When orthorhombic InNb2S4 (Imm2) is calculated with r²SCAN, from the Fermi surface, the directionally averaged Drude plasma energy is 2.24 eV. We ran r²SCANh on orthorhombic Ga2AlN3 (Cmc2_1) and found that its calculated smallest valence-to-conduction band separation at the same k-point is 3.98 eV, its bandgap calculated with spin–orbit coupling (SOC) is 3.98 eV, its density is 5.26 g/cm^3 and its energy above the convex hull of competing phases is 1 meV per atom. Experimentally, Ga2AlN3 (alloy, P63mc) has a band gap of 4.09 eV (film, photoluminescence peak). When the (111) surface of fcc Pr (Fm-3m) is calculated with r²SCAN+rVV10, the work function Φ is 3.27 eV. When Pr (P63/mmc) is measured, the work function is 2.7 eV (value at 0 K). When triclinic Au3V2O8 (P-1) is calculated with r²SCAN+U (remark: the magnetic order is undecided), the net magnetization is 0.07 Bohr magnetons per atom. We ran Boltzmann equation in r²SCAN on orthorhombic CaBi2Ta2O9 and found that its Wigner coherence term as a fraction of the total lattice thermal conductivity at room temperature (r2SCAN, Boltzmann transport) is 41.00 %, its ratio of maximum to minimum directional lattice thermal conductivity at room temperature from the Boltzmann transport equation with the r2SCAN functional is 2.08, its 300 K lattice thermal conductivity (LTC) in the lowest-κ direction from r2SCAN Boltzmann transport calculations is 0.88 W/m·K, its average phonon linewidth-to-frequency ratio at room temperature from the Boltzmann transport equation with r2SCAN is 4.50 % and its r²SCAN-calculated mean κph at room temperature is 1.51 W/m·K. We ran DFT-r2SCAN on YAG (Y3Al5O12) (Ia-3d) and found that its electron effective mass for density of states calculations is 1.10 m_0, its hole DOS mass is 5.41 m_0, its minimum interband spacing to the next-higher band over near-edge electron states is 0.24 eV, its smallest principal value of the conduction-band effective mass tensor is 1.13 m_0, its heaviest principal electron mass is 1.13 m_0 and its energy separation between the CBM and the opposite-spin conduction band edge is 0.00 eV. When the (01-15) surface of rhombohedral HoMg2Co9 (R-3m) is calculated with DFT-r2SCAN, the work function Φ is 3.71 eV. We ran DFT-r2SCAN on the (001) surface of tetragonal Zr2Ge (I4/mcm) and found that its work function Φ is 4.18 eV. We ran r²SCAN+D4 on orthorhombic Ag13Cd3 (Amm2) and found that its mean atomic volume is 17.5 A^3/atom. When orthorhombic RbCuO2 (Cmcm) is calculated with phonons at Γ and the response to a field (r²SCAN+U), the εs (AMSET input) is 6.2 and the effective polar optical phonon energy ħω_po is 25 meV. We ran r²SCAN+rVV10 on tetragonal NaZn2InTe4 (I-42m) and found that its shear modulus of elasticity is 11 GPa and its Young modulus is 29 GPa. When hexagonal Zr2CBi (P6_3/mmc) is calculated with DFT-r2SCAN, the net magnetization is 0.00 Bohr magnetons per atom.